Simulation summary

DFT (r2SCAN) predicts that trigonal K3NaSe2O8 (-3% axial strain in the [1-100] direction) has an atomic volume of 16 Å3/atom. Experimentally, unstrained K3NaSe2O8 (P-3m1) has a volume of 16.29 Å³/atom (diffraction).
PET-OMat-S (machine-learned potential) predicts that ScInAlN3 (P3m1) (+2% biaxial strain in the (0001) plane) has an atomic volume of 11 Å3/atom.
DFT-PBEsol gives a sheet of NiOCl (on the lattice of CrOCl) a net spin moment of 0.1 Bohr magnetons per atom.
DFT-PBE predicts that GeSi2C2Sn (#8) has a shortest center-to-vertex distance in the Si coordination polyhedron of 1.903 Å and a d_max from Si to its first coordination shell of 2.025 Å.
GFN1-xTB (tight binding) predicts that 51R-SiC has an atomic volume of 11 Å3/atom. In the lab, it shows a volume of 10.34 Å³/atom (51-layer polytype, diffraction).
SevenNet-l3i5 (machine-learned potential) gives Ba2SnTiO6 (#25) a formation enthalpy of -2.6 eV/atom.
DFT-PBE gives Ge3Si (#186) a min. optical phonon freq. at Γ (imag. as negative) of 51.47 1/cm.
DFT-PBEsol predicts that Nb3Te4 (P63/m) has an atomic volume of 25 Å3/atom. In the lab, Nb3Te4 (P63/m) shows a volume of 25.69 Å³/atom (diffraction).
rev-vdW-DF2 gives NiGa2S4 (#12) a net spin moment of 0.0 Bohr magnetons per atom.
PBEsol+U gives TaSbO5 (Amm2) a calculated band gap of 0.7 eV.
LDA (VWN) gives AlP (#194) a calculated band gap of 0.6 eV. In the lab, AlP (phase not stated) shows a band gap of 2.5 eV (at 0 or 4 K).
PBE+D4 predicts that In2GaAlO6 (#187) (+3% [0001] uniaxial strain, lateral dimensions fixed) has a calculated lowest direct band-gap energy E_dir of 1.700 eV.
revPBE predicts that TaGeC2 (#186) has a density of states N(E) averaged over approximately E_F ± 0.4 eV of 0.294 states/eV per atom.
MACE-MPA-0 (machine-learned potential) predicts that TiSe2O6 (#14) has an atomic volume of 15 Å3/atom. In the lab, it shows a volume of 13.75 Å³/atom (diffraction).
DFT-PBEsol predicts that hexagonal Laves phase HfAl2 ((0001) biaxial strain, ε = -1.6%) has a cell parameter a of 5.126 Å, a cell parameter along the c axis of 8.714 Å, a density of 7.787 g/cc, an avg. NN distance r_NN of 2.701 Å, a shortest center-to-vertex distance in the Al coordination polyhedron of 2.510 Å and a d_max from Al to its first coordination shell of 2.651 Å. When unstrained HfAl2 (MgZn2 type (C14), P63/mmc) is measured, a = 5.244 Å. When unstrained HfAl2 (P63/mmc) is measured, the density is 7.532 g/cm³ (X-ray).
PBE+D3(BJ) gives 1T-PtSe2 ((0001) biaxial strain, ε = -3%) a density of states N(E) averaged over approximately E_F ± 0.2 eV of 0.236 states/eV per atom, a mean carrier speed at the Fermi energy of 4.330 10⁵ m/s, a strain energy of 21.97 meV/atom and a ⟨σ_∥⟩ (tension positive) of -5.881 GPa.
DFT-PBEsol predicts that Ba2ZrPbO6 (#87) ((001) biaxial strain, ε = +0.8%) has a min. optical phonon freq. at Γ (imag. as negative) of -42.56 1/cm, an average high-frequency dielectric constant of 5.309, a directionally averaged long-wavelength refractive index of 2.304 and a refractive index difference n_e − n_o of 0.026.
optB86b-vdW predicts that HfZr3Se8 (#121) has a calculated lowest direct band-gap energy E_dir of 0.696 eV.
DFT-PBE gives HfSnO4 (#115) (under an applied pressure of 3 GPa) a min. optical phonon freq. at Γ (imag. as negative) of 36.72 1/cm, an average high-frequency dielectric constant of 5.216 and a directionally averaged long-wavelength refractive index of 2.284.
PBE+D3(BJ) gives In3TeSeS (#8) (under an applied pressure of 1.5 GPa) an electron effective mass m* of 0.09 m₀.
DFT-PBEsol gives CsRbGe2Cl6 (#6) an average high-frequency dielectric constant of 3.068 and a directionally averaged long-wavelength refractive index of 1.752.
DFT-PBEsol gives InAl5Sb6 (#21) (+3.6% axial strain in the [100] direction) a d_max from Al to its first coordination shell of 2.698 Å and an average transverse strain of -1.149 %.
DFT-PBEsol gives Cu2CoGa (#225) an atomic volume of 12 Å3/atom.
GFN1-xTB (tight binding) predicts that AgCuHgI4 (P222) has an incompressibility of 17 GPa.